orthorhombic BeSiN2 [Pna21] | HSEsol | calculated band gap E_g 6.37 eV
K3Ta2AsS11 [No. 9] | r²SCANh | calculated band gap E_g 2.76 eV; vs experiment: optical gap = 2.21 eV (powder, electronic absorption spectroscopy)
rock salt yttrium mononitride [No. 225], with r2SCAN cell and atomic positions | G0W0@r²SCAN, plus r²SCAN's shift by spin-orbit coupling | calculated band gap E_g 1.10 eV; vs experiment: band gap = 1.5 eV
rock-salt RbCl [Fm-3m], on the r2SCAN+rVV10 structure | hybrid DFT (HSE06) | calculated band gap E_g 6.35 eV; vs experiment: band gap = 8.2 eV (rocksalt, 80 K, direct, Γ15(3/2)-Γ1 interband threshold, optical absorption)
β-silver(I) molybdate | r²SCANh | calculated band gap E_g 3.33 eV; vs experiment: optical gap = 3.38 eV (the highest of five samples, the lowest being 3.30 eV, at an unstated temperature, by diffuse reflectance, on a powder)
lead monoxide [No. 129] | HSE06+D3 | calculated band gap E_g 1.76 eV; vs experiment: band gap = 1.92 eV (α-PbO litharge, tetragonal)
NaCl-type thulium monotelluride, explicit 4f valence electrons | HSEsol | calculated band gap E_g 0.58 eV; vs experiment: band gap = 0.35 eV (optical)
potassium silver vanadium oxide KAg11V4O16 [No. 61], with r2SCAN cell and atomic positions | G0W0@HSE06 | calculated band gap E_g 2.52 eV